PET-OMat-S (machine-learned potential) predicts that MoTi2Al (#225) (using the MoMn2Al cell parameters) has a lowest optical-branch frequency at the BZ center (negative for an imaginary mode) of 253.1 cm-1.
PBEsol+U+SOC predicts that RbGdIn2I6 (R3) has a maximum local spin moment of 6.847 Bohr magnetons and a max. abs. orbital moment on a single atom of 0.006 Bohr magnetons.
HSE gives Co4Al3Sn (#123) (remark: without LO-TO splitting) a highest optical phonon frequency at Γ of 434 cm-1.
When unstrained MgGeO3 (Pbca) is measured, the optical gap is 5.68 eV (polycrystal, 295 K, diffuse reflectance). HSE gives post-perovskite MgGeO3 (#63) ((010) in-plane biaxial strain of -1%) a calculated energy band gap of 4.93 eV.
rVV10 predicts that ordered AlTe0.25Se0.5S0.25 (#6) has a mean atomic volume of 26.7 A^3/atom.
r²SCAN gives Ti2Pt3 (#139) a bulk modulus B_0 of 216 GPa.
PET-MAD-S 1.6 (machine-learned potential) predicts that RuPt2AgAl2 (#115) has an elastic tensor component C44 of 34.22 GPa, a ν (Hill average) of 0.421, a longitudinal acoustic velocity (polycrystalline average) of 4.161 km s⁻¹, a transverse wave speed c_T in a polycrystalline solid of 1.533 km s⁻¹ and a θ_D^el of 198.7 K.
MS2 gives rock-salt HfN (+5.4% shear, axes [001] and [110]) a mean density of states in a window of roughly ±0.2 eV centred on E_F of 0.284 states/eV per atom, an avg. Fermi velocity v_F of 11.21 10⁵ m/s, an E_strain of 12.91 meV/atom and a shear stress component of 6.774 GPa.